At the r2SCAN+rVV10 level, PaTiSe4 in P2/m shows a formation energy from the elements of -1.4 eV/atom.
According to r2SCAN, ZnNiO2 in P4/mmm has a ρ_calc of 6.92 g/cc, a ΔE vs. competing phases of 56 meV per atom and a cohesive energy of 4.30 eV/atom.
According to r2SCAN, Sc2ThS4 in C2/m has a shear modulus of 43 GPa and an E-modulus of 108 GPa.
According to r2SCAN, NiFeO(PO4) in C2/c has a largest site-resolved magnetic moment of 3.85 μ_B, a magnetization of 0.00 T and an energy advantage of parallel spin alignment over the best alternative arrangement of -96 meV per magnetic atom.
At the r2SCAN+U level, NaV2O4 in Pmm2 shows a ρ_calc of 3.78 g/cc and a ΔE vs. competing phases of 43 meV per atom.
At the PBE level, Sr2CoSbO6 in P-1 shows a formation energy from the elements of -1.9 eV/atom.
According to r2SCAN+U+V (U and V by linear response), CoMnS2 in Pmc21 (element: Co) has a maximum atomic moment m_max within r²SCAN+U+V of 4.35 μ_B.
According to PBE, Th2Rh3Si5 in Ibam has a magnetization M of 0.0 μB/atom.
At the r2SCAN level, YbNi4In in F-43m shows a ρ_calc of 10.35 g/cc, a ΔE vs. competing phases of -26 meV per atom, a cohesive energy of 4.14 eV/atom and a DOS at E_F of 0.82 per eV per atom.
At the r2SCAN+U level, Na4Ni5O10 in C2/m (remark: the magnetic order is undecided) shows a magnetization M of 0.0 μB/atom.
According to r2SCAN, Si2N3H in Cmc21 has a ρ_calc of 2.74 g/cc, a ΔE vs. competing phases of -20 meV per atom and a cohesive energy of 5.43 eV/atom.
According to r2SCAN, Hg7Ga11Ge7P25 in P1 has a ρ_calc of 5.37 g/cc, a ΔE vs. competing phases of 24 meV per atom and a cohesive energy of 3.14 eV/atom.
According to r2SCAN+rVV10, CuHg2Te2I in Cmc21 has a calculated VBM–CBM gap of 0.4 eV.
At the r2SCAN+U level, LiZnNiF6 in P42nm shows a calculated minimum direct band gap of 0.88 eV.
According to HSE06, NaSmO2 in I41/amd (remark: 4f levels left out) has a calculated minimum direct band gap of 5.20 eV.
At the r2SCAN+rVV10 level, ReTeS in F-43m shows a ρ_calc of 8.98 g/cc and a cohesive energy of 4.97 eV/atom.
At the HSE06 level, ZrPCl in Pmmn shows a calculated minimum direct band gap of 1.13 eV.
According to r2SCAN, Ti2Mn2AuAl in C2/m has a calculated VBM–CBM gap of 0.0 eV.
At the r2SCAN level, Rb2Pb(SeO4)2 in R-3m shows a ρ_calc of 5.20 g/cc, a ΔE vs. competing phases of -16 meV per atom and a cohesive energy of 3.80 eV/atom.
According to PBE, gallium(III) oxide in Pnma (no spin) has a formation energy from the elements of -1.5 eV/atom. In experiments on Ga2O3 (C2/m), the formation enthalpy is -1105 kJ/mol.
At the r2SCAN level, Cu3ZnAsO8 in R3m shows a largest site-resolved magnetic moment of 0.97 μ_B, a magnetization of 0.00 T and an energy advantage of parallel spin alignment over the best alternative arrangement of -23 meV per magnetic atom.
According to PBE, Ga2CrVO6 in R3 has a magnetization M of 0.5 μB/atom.
At the r2SCAN level, TlPb2F5 in Cmcm shows a magnetization M of 0.0 μB/atom.
At the r2SCAN+rVV10 level, portlandite (slaked lime) shows a volume per atom of 10 Å³/atom. Experiment gives it a volume of 10.96 Å³/atom (diffraction).
According to PBE, Hf2AsI2 in R-3m has a volume per atom of 31 Å³/atom.
At the r2SCAN level, RbKFe4O7 in P63mc shows a formation energy from the elements of -1.7 eV/atom.
According to r2SCAN+rVV10, Fr5I3BrCl in P4mm has a formation energy from the elements of -1.9 eV/atom.
According to r2SCAN, Na4Ca5Mn2Te9 in I4/mmm has a ρ_calc of 4.22 g/cc, a ΔE vs. competing phases of 51 meV per atom and a cohesive energy of 3.47 eV/atom.
According to r2SCAN+rVV10, PdPtAg2Cd4 in P4mm has a formation energy from the elements of -0.3 eV/atom.
According to PBE0, AlO(OH) in Pmn21 has a formation energy from the elements of -2.4 eV/atom. Experiment gives Al2O3(H2O) (boehmite, Cmcm) a formation enthalpy of -1974.8 kJ/mol, or -2.5584 eV/atom (298 K).
According to PBE, V2Co3IrGa2 in P-4m2 has a largest site-resolved magnetic moment of 1.21 μ_B, a magnetization of 0.46 T, an absolute spin polarisation at the Fermi level of 98 % and an energy advantage of parallel spin alignment over the best alternative arrangement of 39 meV per magnetic atom.
At the r2SCAN+U level, NbMoO4 in I41md shows a calculated minimum direct band gap of 1.65 eV.